Simulation summary

| compound | symmetry | system | method | calculated Eg [eV] | observed |
|---|---|---|---|---|---|
| In3AlP4 | R3m | - | HSE06 hybrid DFT | 1.8 | In3AlP4 (alloy, P63mc): band gap 2.05 eV (nanostructure, 300 K, cathodoluminescence) |
| TaTiZnGa | I-4m2 | - | HSE06 hybrid DFT | 0.0 | - |
| HfRu4Pt | F-43m, cubic | keeping the HfCo4Pt lattice | HSE06 hybrid DFT | 0.0 | - |
| Mg3ZnO4 | P-43m, cubic | under 8 GPa pressure | DD-r²SCANH | 6.3 | - |